First-principles data

Li2SbNbO6 [R-3] (+2% uniaxial strain along [11-20]) was studied in PET-OMat-S (machine-learned potential), where its average volume per atom equals 11.0 Å3/atom.
Ta2Nb3VN6 [P3m1] (uniaxial strain ∥ [1-100]: +3%) was studied in PET-MAD-S 1.6 (machine-learned potential), where its average volume per atom equals 10.7 Å3/atom.
Sn2Ge5Si [Pm] was studied in PET-OMAD-S (machine-learned potential), where its average volume per atom equals 25.1 Å3/atom.
Within PET-OMAD-S (machine-learned potential), rock-salt LiCl [Fm-3m] (+1% biaxial strain in the (110) plane) (remark: without LO-TO splitting) is found to have a highest optical phonon frequency at Γ of 197 cm^-1. In experiments on LiCl (Fm-3m), the highest zone-centre phonon is 201 cm⁻¹ (film, far-infrared transmission).
AgNiSbBr [R3m] (P = 4.5 GPa) was studied in PBE, where its average volume per atom equals 20.8 Å3/atom.
Nb4As3P [C2] was studied in r2SCAN, where its average volume per atom equals 17.1 Å3/atom.
Within CHGNet 0.3.0 (machine-learned potential), ordered Mg0.5Hg0.5F2 [Cmmm] ((100) in-plane biaxial strain of +1.6%) is found to have an average volume per atom of 14.8 Å3/atom.
Within PET-OMAD-S+D3(BJ) (machine-learned potential), ordered Na0.5Li0.5Se [P-3m1] is found to have a largest normal-mode wavenumber at the simulation cell's Brillouin-zone center of 295.5 cm^-1 and an energy relative to the ordered P63/mmc structure of -0.002 meV/atom.
Ag5NiSn2 [Pm] was studied in PET-OMat-S (machine-learned potential), where its formation enthalpy equals 0.02 eV atom⁻¹.
ordered Sc0.5In0.5N [P3m1] was studied in SevenNet-l3i5 (machine-learned potential), where its average volume per atom equals 15.3 Å3/atom.
Within PBE+D3(BJ), Al3Se2S [Cm] is found to have a formation enthalpy of -0.74 eV atom⁻¹.
rock-salt ZrN [Fm-3m] was studied in PBE, where its DOS near EF (about ±0.2 eV) equals 0.338 states/eV per atom, its mean Fermi speed equals 10.14 10⁵ m/s, its G_VRH equals 149.2 GPa, its Hill-averaged Young's modulus equals 373.3 GPa, its elastic stiffness c11 equals 525.6 GPa and its elastic stiffness c12 equals 111.9 GPa. When ZrN (Fm-3m) is measured, the shear modulus is 159 GPa (NaCl type), the Young's modulus is 510 GPa (fcc), the C11 is 471 GPa (295 K, neutron scattering) and the C12 is 88 GPa (rock salt).
HfC [P63mc] was studied in PBEsol, where its ρ_calc equals 10.25 g/cm^3, its average nearest-neighbour interatomic distance equals 2.149 Å, its unit cell dimension a equals 3.593 Å, its cell length c equals 16.57 Å and its average of the 4 shortest interatomic distances from the Hf site equals 2.160 Å. Experimentally, HfC (Fm-3m) has a density of 12.6 g/cm³ (theoretical density).
ordered Sn0.25Si0.75O2 [Cmmm] (under +1.12% shear between [010] and [001]) was studied in GLLB-SC, where its me* equals 0.41 m0.
Within PBE, Li3N [P6/mmm] (-1% biaxial strain in the (0001) plane) (remark: without LO-TO splitting) is found to have a highest optical phonon frequency at Γ of 662 cm^-1.
Within PBE, InScO3 [C2/m] ((010) in-plane biaxial strain of +3%) is found to have a computed lowest direct bandgap of 2.566 eV.
Tl2SrPbI6 [C2/m] was studied in r2SCAN (remark: doubtful), where its hole effective mass mh* harmonically averaged over directions equals 1.453 m0.
Y4Pd4GaBi [P4/m] was studied in PET-OMAD-S (machine-learned potential) (remark: without LO-TO splitting), where its highest optical phonon frequency at Γ equals 190 cm^-1.
Within PET-OMAD-S (machine-learned potential), TaW2Mo3N6 [P3m1] is found to have an elastic stiffness c44 of 42.87 GPa.
InB4N5 [R3m] was studied in MACE-MPA-0 (machine-learned potential) (remark: doubtful: it relaxed to a cell whose proportions differ from the given one's by over 8%), where its elastic stiffness c44 equals 114.8 GPa, its Hill-averaged Poisson ratio equals 0.267, its polycrystalline longitudinal elastic wave velocity vl equals 9.663 km/s, its aggregate shear-wave velocity VS equals 5.451 km/s and its θD^el equals 916.9 K.
Within B3LYP, ordered Cd0.5Hg0.5Se0.25Te0.75 [R3m] ((0001) in-plane biaxial strain of +1.5%) is found to have a computed energy band gap of 0.57 eV.
Within optB88-vdW, ordered W0.5Mo0.5Te2 [P21/m] (remark: doubtful: it includes the strain energy of another functional's geometry) is found to have a formation enthalpy of -0.10 eV atom⁻¹.
Within r2SCAN, SrAl2ZrO6 [I-42m] is found to have a hole effective mass mh* harmonically averaged over directions of 1.009 m0.
Within PBE, Ga3NAs2 [P3m1] is found to have a DOS near EF (about ±0.2 eV) of 0.103 states/eV per atom.